Q: What does DSH give for orthorhombic CaMg2MnSe4 (calcium magnesium manganese selenide) (Fmmm)?
A: The calculated widest band gap in the vicinity of the Fermi level is 2.532 eV, the calculated energy separation between the highest filled and lowest empty states is 2.532 eV and the maximum local spin moment is 4.692 μ_B.

Q: What does DD-r2SCANH give for monoclinic ordered In0.2Al0.8P0.6Sb0.4 (Cm)?
A: The calculated widest band gap in the vicinity of the Fermi level is 1.663 eV and the calculated energy separation between the highest filled and lowest empty states is 1.663 eV.

Q: What does HSE06 give for wurtzite ZnSe?
A: The calculated widest band gap in the vicinity of the Fermi level is 2.460 eV and the calculated energy separation between the highest filled and lowest empty states is 2.460 eV.
In experiments on ZnSe (P63mc), the band gap is 2.87 eV (at 15 K, by transmission spectroscopy, on a single crystal).

Task: estimate the r2SCAN+rVV10 result for a vanadium-on-germanium substitution in orthorhombic Ga2GeO5 (Pnnm) (on 1 of 4 sublattice sites).
Answer: calculated widest band gap in the vicinity of the Fermi level 2.191 eV and calculated energy separation between the highest filled and lowest empty states 0.796 eV

Q: What does SOGGA give for a tin-on-gallium substitution (Sn_Ga) in monoclinic GaNbO4 (gallium niobium oxide) (C2/m) (on 1 of 6 sublattice sites)?
A: The calculated widest band gap in the vicinity of the Fermi level is 3.412 eV and the calculated energy separation between the highest filled and lowest empty states is 0.153 eV.

Task: estimate the HSE06 result for a selenium-on-oxygen substitution (Se_O) in rhombohedral Ba2MgB2O6 (R-3m) (on 1 of 24 sublattice sites) (remark: doubtful: the cell isn't fully relaxed).
Answer: calculated widest band gap in the vicinity of the Fermi level 5.299 eV and calculated energy separation between the highest filled and lowest empty states 5.299 eV

Task: estimate the HSE12 result for β-ZnP2.
Answer: calculated widest band gap in the vicinity of the Fermi level 1.760 eV and calculated energy separation between the highest filled and lowest empty states 1.760 eV
As measured, it has a band gap of 1.6 eV (black modification (type 2), single crystal, 2 K, from D exciton series, E perpendicular to c).

Task: estimate the N12 result for a neutral Se-on-S antisite (site 4 of 5) in Cd5ZnS5Se (Cm) (36-atom cell).
Answer: calculated widest band gap in the vicinity of the Fermi level 1.221 eV and calculated energy separation between the highest filled and lowest empty states 1.221 eV

Q: What does HSE06 give for monoclinic Mg3InAlN4 (magnesium indium aluminum nitride) (Cc)?
A: The calculated widest band gap in the vicinity of the Fermi level is 2.315 eV and the calculated energy separation between the highest filled and lowest empty states is 2.315 eV.

Task: estimate the BEEF-vdW result for a palladium-on-nickel substitution (Pd_Ni) in monoclinic HNiOCl (Cm) (on 1 of 9 sublattice sites).
Answer: calculated widest band gap in the vicinity of the Fermi level 0.844 eV and calculated energy separation between the highest filled and lowest empty states 0.844 eV

Q: What does r2SCAN give for a silicon-on-phosphorus substitution (Si_P) (site 5 of 5) in triclinic In4Al2P5Sb (P1) (on 1 of 10 sublattice sites) (remark: doubtful: the k-mesh, or the interpolation on it, may be too coarse)?
A: The calculated widest band gap in the vicinity of the Fermi level is 0.637 eV.

Q: What does PBEsol give for a boron-on-silicon substitution (B_Si) in trigonal Mg2SiO4 (P-3m1) (on 1 of 6 sublattice sites)?
A: The calculated widest band gap in the vicinity of the Fermi level is 4.468 eV and the calculated energy separation between the highest filled and lowest empty states is 0.288 eV.
When undoped Mg2SiO4 (forsterite, Pnma) is measured, the band gap is 8.4 eV (single crystal).

Task: estimate the PBEsol result for a hafnium-on-lithium substitution (Hf_Li) (site 2 of 2) in Föppl-structure LiO (on 1 of 16 sublattice sites).
Answer: calculated widest band gap in the vicinity of the Fermi level 2.828 eV and calculated energy separation between the highest filled and lowest empty states 0.000 eV
When undoped LiO (P63/mmc) is measured, the optical gap is 3.0 eV (powder, 295 K, UV/Vis diffuse reflectance).

Task: estimate the PBEsol0 result for a rhenium-on-zirconium substitution (Re_Zr) in tetragonal ZrO2 (zirconium oxide) (P4_2/nmc) (on 1 of 16 sublattice sites) (remark: doubtful).
Answer: calculated widest band gap in the vicinity of the Fermi level 2.498 eV
In experiments on undoped ZrO2 (tetragonal, P42/nmc), the band gap is 5.8 eV.

Q: What does evGW0@PBEsol give for Al substituting for In (site 1 of 2) in ScIn4GaN6 (P3) (1 in 12)?
A: The calculated widest band gap in the vicinity of the Fermi level is 1.525 eV and the calculated energy separation between the highest filled and lowest empty states is 1.525 eV.

Q: What does GW (G0W0@PBEsol) give for K2TlAsCl6 (R3)?
A: The calculated widest band gap in the vicinity of the Fermi level is 3.572 eV and the calculated energy separation between the highest filled and lowest empty states is 3.572 eV.